Calculated properties

alpha-TiNBr [Pmmn], +0.75% biaxial strain in the (001) plane
functional: PBE+D3(BJ)
volume: 18.3 Å³/atom
measured: unstrained TiNBr (Pmmn): volume = 18.26 Å³/atom (diffraction)